First-principles data

WC predicts that Ag2BiScSe4 in Amm2, orthorhombic has a V/N of 27 A^3/atom.
HSE06 hybrid DFT gives Fe4GaPt4 in I4/mmm, tetragonal a formation energy from the elements of -0.5 eV/atom.
r2SCAN meta-GGA gives InAlSb2 in R3m (+1% biaxial strain in the (0001) plane) a V/N of 33 A^3/atom.
DFT (PBEsol) predicts that TaTi2 in Fd-3m, cubic (lattice parameters set to TaV2 values) has an average distance from each atom to its closest neighbor of 2.637 Å and an average nearest-neighbor distance at the 6-coordinate Ti site of 2.493 Å.
Tersoff (force field) predicts that Ge7Si in P-4m2, tetragonal has a V/N of 22 A^3/atom.
PET-OMAD-S (machine-learned potential) predicts that CGeSi in Ima2, orthorhombic (pressurized to 3 GPa) has a V/N of 13 A^3/atom.
PBEsol+U+D3(BJ)-ATM predicts that F3Pu in P63/mmc, hexagonal has a net magnetization of 1.2 μB per atom.
r²SCAN0 predicts that F3GaV in Pm-3m, cubic (-1% (001) biaxial strain) has a net magnetization of 0.0 μB per atom.
PET-OMAD-S (machine-learned potential) predicts that alpha-B in R-3m has a V/N of 7 A^3/atom. Measurements on it find a volume of 7.32 Å³/atom (diffraction).
r²SCAN+rVV10 gives Al3Co4Ti in I4/mmm, tetragonal a net magnetization of 0.2 μB per atom.
MACE-MPA-0 (machine-learned potential) gives KCd2Mg2As3 in R-3m a Hill-averaged shear modulus G_H of 15.09 GPa, a Young's modulus (Voigt–Reuss–Hill average) of 39.24 GPa, an elastic modulus C11 of 62.33 GPa, an elastic modulus C12 of 32.46 GPa, an elastic modulus C13 of 19.48 GPa and an elastic modulus C33 of 39.77 GPa.
HISS predicts that MgRh4CoGa2 in P4/mmm (+2.4% shear strain between [001] and [110]) has a net magnetization of 0.4 μB per atom.
PET-OMat-S (machine-learned potential) gives CoGaRuTa in F-43m, cubic (+2% (111) biaxial strain) a strain energy per atom of 13.23 meV/atom and a mean in-plane stress σ_∥ (positive = tensile) of 7.268 GPa.
DFT (PBEsol) gives PbN3Br in P21/m a V/N of 18 A^3/atom.
HSE06 hybrid DFT gives BGaZr2 in R-3m, rhombohedral (-0.5% (11-20) biaxial strain) a V/N of 18 A^3/atom.
WC gives MgSe3SnZn in P3m1, trigonal (lattice parameters set to CdSnZnSe3 values) a calculated bandgap energy of 0.0 eV.
AM05 gives C2Ge3Si3 in Pm, monoclinic a density of electronic states g(E) within roughly 0.2 eV on either side of the Fermi level of 0.162 states/eV per atom.
r²SCAN+rVV10 gives pyrite N2Pt (-1% (111) biaxial strain) an electron band mass of 0.60 m_0.
DFT (PBEsol) predicts that AgCo4Ti5 in P4/mmm, tetragonal has a V/N of 13 A^3/atom.
DFT (PBEsol) predicts that Cl6InK4Tl in C2/m, monoclinic (+1% (010) biaxial strain) has a calculated E_g (direct) of 3.354 eV.
HSE06 hybrid DFT predicts that Nb2VSe4Te2 in P3m1 has a density of electronic states g(E) within roughly 0.2 eV on either side of the Fermi level of 0.146 states/eV per atom, an electron spin polarization in an energy window around E_F of -72.57 % and a largest single-site spin moment (m_max) of 1.458 μB.
r2SCAN meta-GGA gives PdAg2Se in Cmcm a first-shell Pd bond distance (max.) of 2.436 Å.
DFT (PBEsol) predicts that Fe2CoNi5 in Pmmm has a formation energy from the elements of -0.1 eV/atom.
optB88-vdW predicts that CaMgO7V2 in C2, monoclinic has a calculated E_g (direct) of 3.289 eV.